Calculated properties

[r²SCAN] LaCaO₂ (space group I4₁/amd): volume = 16 Å³/atom
[r2SCAN+U] NiSiO₄ (space group P-3m1): volume = 12 Å³/atom
[HSE06+D3] SOF₂ (space group Pmn2₁): volume = 17 Å³/atom
[PBEsol] AlCu₂Ca (space group Pna2₁): volume = 17 Å³/atom
[HSE06+D3] CsAuI2 (space group P63/mmc): volume = 40 Å³/atom
[r²SCAN] Ta₃Hf₂LiP₆ (space group P6₃/mcm): volume = 17 Å³/atom
[r²SCAN] Ir₃CuO₈ (space group Cmmm): volume = 10 Å³/atom
[HSE06+D3] GeTe₂S₈O₁₈F₆ (space group P-1): volume = 16 Å³/atom
[r²SCAN] InCdTe₂ (space group R-3m): volume = 29 Å³/atom
[r2SCAN+U] CsCuO₃ (space group P2₁/c): volume = 19 Å³/atom
[HSE06] AlSm₃GeS₇ (space group P6₃): volume = 22 Å³/atom
[r2SCAN+U] FeCuO₂ (space group I-42d): volume = 12 Å³/atom; vs experiment: FeCuO2 (R-3m): volume = 11.41 Å³/atom (diffraction)
[r²SCAN] BeZrSi (space group P6₃/mmc): volume = 15 Å³/atom
[r²SCAN] Th₃Ge₂ (space group P4/mbm): volume = 27 Å³/atom; vs experiment: volume = 26.51 Å³/atom (diffraction)
[r²SCAN] NiFe₃Na₄As₄ (space group P-42m): volume = 18 Å³/atom
[r²SCAN] Ta₂RuO₆ (space group P4₂/mnm): volume = 12 Å³/atom